Computed values

[vdW-DF3-opt1] Y₆Ge₂SnSe₃ in P1̄, Sb substituting for Ge, 1 in every 6 substituted: density of electronic states g(E) within roughly 0.4 eV on either side of the Fermi level = 0.244 states/eV per atom
[PET-OMAD-S+D3(BJ) (machine-learned potential)] Sc2BiSbTe6 in Cm (remark: without LO-TO splitting): highest phonon wavenumber at q = 0 (without LO–TO splitting) = 238 cm-1
[HSE06@PBE] stibnite antimony sulfide: calculated band gap = 1.81 eV; vs expt.: band gap = 1.7 eV (orthorhombic stibnite, single crystal, optical absorption)
[optPBE-vdW] Zr₂RuRh in Amm2: E_form = -0.71 eV/atom
[DFT-r2SCAN] In₆AlP₂As₅ in Cm: calculated largest energy gap near the Fermi level = 0.511 eV, calculated HOMO-LUMO gap = 0.511 eV
[TM] MgZn5Se4Te2 in P31m, (10-10) surface, 6.2 Å film (remark: doubtful: it includes the strain energy of another functional's geometry): surface energy σ = 0.37 J/m²
[PBEsol+DMFT] Sr2CuO3 in Immm: long-time d-shell moment in the paramagnet (maximum over sites) = 0.143 μB, max. instantaneous d moment = 0.759 μB, m*/m_band = 1.619
[DFT-HSE06] CuZrF6 in C2/m, (001) surface, 12.4 Å film: calculated band gap = 4.45 eV
[PET-OMat-S (machine-learned potential)] Sc₅Sb₄Se in Immm: lowest zone-centre optic mode frequency (negative when imaginary) = 52.11 cm-1
[PET-OMat-S (machine-learned potential)] Pd₈AuSn₆ in R3̄, Zn substituting for Pd (12-fold site), 1 in every 16 substituted: substitutional energy = -0.15 eV
[HISS+SOC] CsHSe, (100)-cut slab, about 10 Å thick, orientation given in the ordered crystal's axes, with thallium in place of the outermost cesium: ionisation energy = 5.49 eV
[DFT-r2SCAN] Na₂Sb₂Se₃S in Pm: onset of the high-absorption region (α ≥ 10/μm) = 2.078 eV, reflectance (589 nm) = 38.69 %, n(589 nm) = 4.233, extinction coefficient at 589 nm = 0.480, n(193 nm) = 0.615, extinction coefficient at 193 nm = 1.695
[DFT-r2SCAN] Nb₃Ru₅Co₂Ag₂ in Pm, neutral Nb-on-Co antisite defect (next to 1 Co, 4 Nb and 7 Ru), 24-atom supercell: density of electronic states g(E) within roughly 0.4 eV on either side of the Fermi level = 0.689 states/eV per atom, spin polarization ratio near the Fermi energy = -10.47 %, total magnetic moment per cell = 4.519 μB, maximum local spin moment = 1.739 μB
[DFT-HSE06] γ-dipotassium carbonate: calculated largest energy gap near the Fermi level = 5.779 eV, calculated HOMO-LUMO gap = 5.779 eV
[LAK] La2PdAgSb4 in P-4m2, Au substituting for Pd, 1 in 4 (remark: doubtful: it includes the strain energy of another functional's geometry): substitutional energy = 0.24 eV
[WC] lead hexafluorozirconate (PbZrF₆), (110)-cut slab, ca. 9 Å thick: conduction band minimum below the vacuum level = 3.24 eV
[DFT-PBEsol] NiCu₇ in P2/m: density of electronic states g(E) within roughly 0.4 eV on either side of the Fermi level = 0.445 states/eV per atom
[DFT-PBEsol] Ti₂VNb₂Cr₂ in C2/m: E_form = 0.09 eV/atom
[r²SCAN+D3(BJ)-ATM] LT-TiPtGe, Y substituting for Pt, 1 in every 8 substituted: substitutional energy = 6.79 eV
[DFT-PBEsol] NiPt in I41/amd, (001) surface, 5.7 Å film (remark: doubtful): magnetocrystalline anisotropy energy (positive for an easy axis) = -1.629 meV per atom, MCA energy per film area (positive: easy axis, negative: easy plane) = -11.52 mJ/m²
[DFT-HSE06] Mg4Ga2N in I41/amd, (110) surface, 4.5 Å film (remark: doubtful): work function φ = 3.78 eV
[rev-vdW-DF2] Cs2TaBr6 in Fm-3m, (110) surface, 3.8 Å film: density of electronic states g(E) within roughly 0.2 eV on either side of the Fermi level = 1.575 states/eV per atom
[MACE-MPA-0 (machine-learned potential)] Nb₃V₃Fe₂ in Fmmm: V/N = 14.7 Å³/atom
[DFT-r2SCAN] Ca₂Mg₆Y (101̄0) in P6/mmm, 7.9 Å thick (remark: doubtful): density of electronic states g(E) within roughly 0.2 eV on either side of the Fermi level = 1.010 states/eV per atom
[r²SCAN+D3(BJ)] Ag₄CuIn in P4/mmm: E_form = 0.05 eV/atom
[MS-PBEl] MgSc₄Ag₂Zn in R3̄m, Pb substituting for Mg, 1 in every 4 substituted (remark: doubtful: it includes the strain energy of another functional's geometry): substitutional energy = -1.09 eV
[HSE12s] Pd4Au3Sn in I4/mmm, (100) surface, 10.4 Å film: density of electronic states g(E) within roughly 0.2 eV on either side of the Fermi level = 0.225 states/eV per atom
[DFT (LDA)] MgSc₂SnO₆ in R3, Cu substituting for Mg, 1 in every 4 substituted: total magnetic moment per cell = 0.999 μB, maximum local spin moment = 0.600 μB
[DFT (LDA)] NbAu₄ (0001) in R3̄m, 11.9 Å thick (remark: doubtful: it includes the strain energy of another functional's geometry): surface energy σ = 1.34 J/m²
[DFT-HSE06] Ca₂Cu₃ (112̄0) in P3̄m1, 8.2 Å thick: density of electronic states g(E) within roughly 0.2 eV on either side of the Fermi level = 0.466 states/eV per atom
[DFT-PBEsol] YPtZnAl₂ in I4mm, neutral Al-on-Pt antisite defect, 25-atom cell, chemical potentials of the pure elements: defect formation enthalpy ΔHf = 1.72 eV
[HSEsol] SrMgZn₂F₈ (010) in Cmmm, 3.5 Å thick: calculated band gap = 5.72 eV